r²SCAN gives the (100) surface of Pt3AlGeSi (P21/c) a work function of 4.88 eV.
r²SCAN predicts that CdGa₃As₃Te (P6₃mc) has a volume of 25.7 Å³ per atom.
r²SCAN+rVV10 predicts that the (101̄7) facet of Sn₂SeS (R3m) has a surface energy of 0.35 J/m².
r²SCAN gives Na3CuAgTlAs2 (P1) a magnetic moment of 0.00 μB per atom.
r²SCAN gives Gd₈Si₄O₁₉ (P2₁) (remark: the magnetic order is undecided) a largest atomic moment of 6.88 μB, a magnetisation of 0.00 T and a lead of parallel spins over the best other order of -2 meV per magnetic atom.
r²SCAN gives platinum boride (Pt₆B) (C2/c) a magnetic moment of 0.00 μB per atom.
In the lab, MoO3 (Pnma) shows a density of 4.692 g/cm³ (orthorhombic) and a cohesive energy of 2136 kJ/mol (orthorhombic, atomization energy at 0 K). r²SCAN predicts that α-molybdic oxide (Pnma) has a density of 4.60 g/cm³, an energy above competing phases of 28 meV/atom and a cohesive energy of 5.58 eV/atom.
r²SCAN gives Mg3W2O10 (Pbcn) a bulk modulus of 132 GPa.
DD-RSH-CAM gives magnesium titanium oxide (Mg₂₂Ti₆O₂₇) (P2/m) a theoretical excess of the least direct gap over the band gap by DD-RSH-CAM of 0.05 eV.
When NaSnN (P63mc) is measured, the volume is 17.44 Å³/atom (220 K, diffraction). r²SCAN predicts that sodium tin nitride (NaSnN) (P4/nmm) has a volume of 19.7 Å³ per atom.
HSE06 gives kesterite-type Cu₂ZnGeTe₄ a theoretical least direct gap of 0.76 eV and a theoretical band gap with spin-orbit coupling of 0.33 eV.
r²SCAN+rVV10 gives sodium tantalum niobium telluride (Na₂TaNbTe₄) (P6̄m2) a theoretical band gap of 0.58 eV.
the study of adsorption in HSE06 (starting from r²SCAN's structures) predicts that the (0001) surface of Ag2MgHf3Se8 (R-3m) (slab: large) has an adsorption energy of CO by HSE06 of -0.50 eV.
r²SCAN+U gives Ca3Ni2V(P2O7)3 (P-1) a shear modulus of 49 GPa and a Young's modulus of 124 GPa.
r²SCAN gives the (110) facet of tantalum boride (Ta₃B₄) (Immm) a work function of 4.34 eV.
the study of a defect (r²SCAN, against HSE06's band edges) predicts that a N_O center in lanthanum palladium oxide (La₂Pd₃O₉) (I23) has a defect's formation energy in mid-gap, under the growth that favours it of 3.76 eV.